First-principles data

[PBEsol] LuKO2 [R-3m]: average volume per atom = 17.6 Å³ per atom
[r2SCAN+rVV10] IrPdPt2 [P4/mmm, tetragonal]: calculated band gap = 0.00 eV
[r2SCAN] MnO6Pd2Pt [Cmmm, orthorhombic], +0.75% biaxial strain in the (001) plane: a = 7.182 Å, unit cell dimension b = 10.00 Å, c-axis length = 3.140 Å, calculated density = 8.228 g/cm3, average nearest-neighbor distance = 2.011 Å, distance from oxygen to the closest atom in its first coordination shell = 1.952 Å
[PBEsol+D3] Al5As2Sb3 [I-4m2]: conduction-band effective mass = 0.14 m_e
[LC-ωPBE] Ca2GaIO6 [R3, rhombohedral] (remark: without LO-TO splitting): highest phonon wavenumber at q = 0 (without LO–TO splitting) = 813 cm⁻¹
[HSE06] TiVGe [I4/mmm]: lowest optical-branch frequency at the BZ center (negative for an imaginary mode) = 138.5 cm⁻¹
[PBEsol] Sn3GeTe4 [R3m]: average volume per atom = 30.2 Å³ per atom
[HISS+SOC] tungstic oxide [Pm-3m, cubic]: average volume per atom = 13.3 Å³ per atom [lab value: WO3 (P21/c): volume = 13.22 Å³/atom (diffraction)]
[HSE06] AlAsGaSb [Pmc21, orthorhombic], -0.5% biaxial strain in the (100) plane: average volume per atom = 25.7 Å³ per atom
[r2SCAN] dysprosium aluminate [R-3c, rhombohedral]: calculated band gap = 0.00 eV
[MN15-L] AgGa2NaTe4 [I-4, tetragonal], -0.75% biaxial strain in the (001) plane: calculated band gap = 1.38 eV
[LDA] Ag2YZn2 [I4/mmm, tetragonal], +2.4% biaxial strain in the (110) plane, other dimensions held: DOS within ~0.2 eV of E_F = 0.563 states/eV per atom
[PBEsol] As4Ga3In3Sb2 [P3m1, trigonal] (remark: without LO-TO splitting): highest phonon wavenumber at q = 0 (without LO–TO splitting) = 252 cm⁻¹
[rVV10] SSeZr [C2/m, monoclinic]: lowest optical-branch frequency at the BZ center (negative for an imaginary mode) = 54.02 cm⁻¹
[PET-MAD-S 1.6 (machine-learned potential)] BaFSbSr [P4/nmm, tetragonal]: average volume per atom = 32.0 Å³ per atom
[PBEsol] As4Sc7Zr [I-42m, tetragonal]: bulk modulus = 95 GPa